Simulation summary

anosovite-type tantalum(V) nitride by r2SCAN → formation energy per atom -1.30 eV/atom; vs experiment: formation enthalpy = -849.8 kJ/mol, or -1.101 eV/atom (powder, high-temperature oxide melt drop solution calorimetry)
orthorhombic Sc₃NiCu₂ in Cmmm by PET-OMat-S (machine-learned potential) → formation energy per atom -0.35 eV/atom
GaAl2Sb3 in Cmc21 by r2SCAN+D3(BJ)-ATM → formation energy per atom -0.22 eV/atom
Ga2Al4AsSb5 in P3m1 by r2SCAN → formation energy per atom -0.29 eV/atom